B2 OsAl(110) slab, 8.5 Å film; optB88-vdW; density of states within about 0.2 eV of the Fermi level 0.915 states/eV per atom
Co-Pt compound CoPt [P4/nmm], (001) surface plane, 21.7 Å film; DFT (LDA); net magnetic moment 1.03 μB/atom
SrMnZrN3, (110) film, about 9 Å thick (on the ordered crystal's own axes), with Pb for the outermost Sr; DFT-PBEsol (remark: doubtful); net magnetic moment 0.17 μB/atom
lanthanum iron silicide LaFeSi₃ [I4mm], (100) surface plane, 4.1 Å film; DFT-r2SCAN; surface energy 1.10 J/m2
Ti2PdSi2 [P4/mbm], (100) surface, 12.4 Å film; DFT-PBEsol; surface energy 2.31 J/m2
MgB$_{7}$ [Imma], zinc incorporated on the boron sublattice (site 1 of 5), sublattice concentration 1/28; BEEF-vdW; calculated widest gap near the Fermi level 0.782 eV; calculated gap between filled and empty levels 0.000 eV; vs lab value: undoped MgB7 (Imma): band gap = 1.9 eV (single crystal, UV-vis spectroscopy)
lanthanum vanadium trioxide, slab model of the (100) surface, about 8 Å thick, with S for the outermost O; DFT-r2SCAN; largest spin moment on one atom 1.590 μB
Cs₂Cd₂Br₅Cl [I4/mmm]; DFT-PBEsol; transverse speed of sound in a polycrystal 1.716 km/s; elastic Debye temperature 179.7 K